Calculated properties

Crystal, Symmetry, System, Functional, Result, observed
cubic CsRbKSb, #216, -, PBEsol+D3, cell volume per atom 39.6 Å³ per atom, -
rhombohedral MnCN2, #166, -, r2SCAN, lattice constant a 3.324 Å; lattice constant c 14.28 Å; crystal density 3.463 g/cm3; mean nearest-neighbour (NN) spacing 1.481 Å, "a = 3.358, c = 14.347 Å (293 K, X-ray diffraction)"
scheelite-type LaAsO4, -, -, PBEsol, crystal density 5.838 g/cm3; mean nearest-neighbour (NN) spacing 1.846 Å; lattice constant a 5.184 Å; lattice constant c 11.76 Å; avg. NN distance at the La site (8 neighbors) 2.498 Å, a = 5.169 Å (X-ray diffraction)
CGeSi4, Cm, -, PBEsol, computed band gap Eg 0.00 eV, -
trigonal ZrMo2O8, #164, -, r²SCAN+D3(BJ), lowest zone-center optical phonon frequency (negative if imaginary) 17.75 cm-1, -
triclinic IrGeSe4, #2, -, r²SCAN+D3(BJ), lattice constant a 3.636 Å; lattice parameter b 6.002 Å; lattice constant c 6.383 Å; crystal density 7.426 g/cm3; mean nearest-neighbour (NN) spacing 2.478 Å; average distance between Ge and its 6 nearest neighbours 2.565 Å, -
tetragonal MnZnSn, #129, in the unit cell of MnZnGe, PBEsol, lowest zone-center optical phonon frequency (negative if imaginary) 103.2 cm-1, -
monoclinic Hf2TiS6, #12, -, r2SCAN, computed band gap Eg 0.71 eV, -
tetragonal BaInGa3, #119, -, r²SCAN-L, cell volume per atom 24.4 Å³ per atom, -
cubic Rb2NaAlCl6, #225, -, PBEsol, onset of the high-absorption region (α ≥ 10/μm) 5.962 eV; reflectivity R(λ = 589 nm) 8.219 %; n at 589 nm 1.804; extinction coefficient at 589 nm 0.000; n at 193 nm 2.209; extinction coefficient at 193 nm 0.166, -
monoclinic InPS2Se2, #5, -, TM, E_form -0.36 eV/atom, -
monoclinic HSbS2, #12, -, rVV10, average nearest-neighbor distance for antimony atoms 2.457 Å, -